Computed values

TaIrTiAl in F-43m by OFR2 (remark: not the ground state) → net magnetic moment 0.71 μB per atom
titanium nitride Ti2N in P-31m, No. 162 by rMS-RPBEl → volume 12.4 Å³ per atom [experiment: Ti2N (I41/amd): volume 12.58 Å³/atom (diffraction)]
zirconium niobium titanium nitride ZrNbTi2N4 in Pmm2, No. 25, at the lattice parameters of ZrNbW2N4 by HSE06 → theoretical band gap 0.00 eV
cesium silver iodide Cs2AgI in R3m, No. 160 by TASK → mean electron effective mass 0.86 electron masses
Ca2OPo in P4/nmm, No. 129 by GAM → mean electron effective mass 0.34 electron masses
V4Nb in R-3m by PET-MAD-S 1.6 (machine-learned potential) → shear modulus (Hill average) 23.49 GPa, Young's modulus (Hill average) 66.69 GPa, elastic constant C11 164.1 GPa, elastic constant C12 119.7 GPa, elastic constant C13 129.3 GPa, elastic constant C33 158.4 GPa
intermetallic CrCu5 in Cmmm, No. 65 by PET-OMat-S (machine-learned potential) (remark: not the ground state) → formation energy 0.15 eV per atom
barium strontium platinum arsenide BaSrPt2As2 in P-3m1, No. 164 by r²SCAN → density of states within about 0.2 eV of the Fermi level 0.651 states/eV per atom, Drude plasma energy (mean over directions) 4.559 eV, Drude plasma energy (in the basal plane) 5.507 eV, Drude plasma energy (along c) 1.302 eV, resistivity times mean free path, ρλ (mean over directions) 15.22 10⁻¹⁶ Ω m², resistivity times mean free path, ρλ (in the basal plane) 10.98 10⁻¹⁶ Ω m²
Ta4ZnC2P in P-6m2, No. 187 by MACE-MPA-0 (machine-learned potential) → volume 13.8 Å³ per atom
Cs3RbTe2 in P-4m2 by GGA-PBEsol → hole mass (harmonic mean over directions) 1.774 m_e, shear modulus (Hill average) 4.53 GPa, Young's modulus (Hill average) 12.03 GPa, elastic constant C11 17.50 GPa, elastic constant C12 9.43 GPa
Ba4As2HBr in R-3m by GGA-PBEsol → volume 33.2 Å³ per atom
intermetallic PtAu4 in I4/m, No. 87 by LDA → density of states within about 0.2 eV of the Fermi level 0.319 states/eV per atom
GeSn3Te3Se in Amm2, No. 38 by PET-OMAD-S (machine-learned potential) (remark: without LO-TO splitting) → highest zone-center phonon frequency 153 cm⁻¹
cubic BaFeO3 in Pm-3m, No. 221 by r²SCAN → net magnetic moment 0.80 μB per atom [experiment: saturation moment per atom 0.7 μB (cubic perovskite, powder, in a saturating field, magnetisation)]
intermetallic SrYAl2Ga2 in Imm2, No. 44 by r²SCAN → density of states within about 0.4 eV of the Fermi level 0.464 states/eV per atom, highest zone-centre vibration of the computed cell 324.9 cm⁻¹
intermetallic CaSc2Ni3 in P4/mmm, No. 123 by HSE12s → theoretical band gap 0.00 eV
Hg2ZnSeTe2 in Imm2, No. 44, under uniaxial strain of -1.2% in the [100] direction by r²SCAN → lowest optical phonon at the zone centre (negative if imaginary) 13.49 cm⁻¹
Mg6SO3Se2 in P1, No. 1, under biaxial strain of +3% in the (100) plane by SevenNet-0 (machine-learned potential) → volume 18.7 Å³ per atom
tantalum titanium carbide TaTiC2 in Pmmn, No. 59 by LDA → volume 10.2 Å³ per atom
h-BN in P63/mmc, -0.75% uniaxial strain along [1-100] by QSGW → theoretical band gap 6.93 eV [experiment: unstrained BN (hexagonal, P63/mmc): band gap 6.4 eV (approximate)]
BiAs3S2Te4 in R3m by rVV10 (remark: without LO-TO splitting) → highest zone-center phonon frequency 220 cm⁻¹
magnesium zinc selenide Mg4ZnSe5 in R-3m, No. 166 by r²SCAN → volume 20.1 Å³ per atom
In3Al2As4Sb in Imm2, No. 44 by r²SCAN → mean electron effective mass 0.06 electron masses
beryllium mercury cadmium telluride BeHgCdTe3 in Imm2, No. 44 by HSE06 → theoretical band gap 1.39 eV
γ-ZnCl2 by HSE06+D3(BJ) → theoretical band gap 5.38 eV
rubidium tin mercury telluride Rb2SnHg2Te4 in C2/m, No. 12 by GGA-PBEsol → formation energy -0.51 eV per atom
magnesium cadmium zinc selenide Mg2CdZn2Se5 in I-4m2, No. 119 by GGA-PBEsol → volume 24.9 Å³ per atom
sodium gallium bromide Na4GaBr5 in I4/m, No. 87 by r²SCAN → hole mass (harmonic mean over directions) 0.604 m_e
Co4HfZrGe4 in Cmmm by LAK → density of states within about 0.4 eV of the Fermi level 0.525 states/eV per atom
intermetallic YAuIn5 in P4/mmm, No. 123 by optB88-vdW → density of states within about 0.2 eV of the Fermi level 0.460 states/eV per atom
Ga5N4P in Imm2, No. 44 by HSE06 (remark: without LO-TO splitting) → highest zone-center phonon frequency 683 cm⁻¹
C6N6O3 in P63/m, No. 176 by MACE-MPA-0+D3(BJ) (machine-learned potential) (remark: without LO-TO splitting) → highest zone-center phonon frequency 2180 cm⁻¹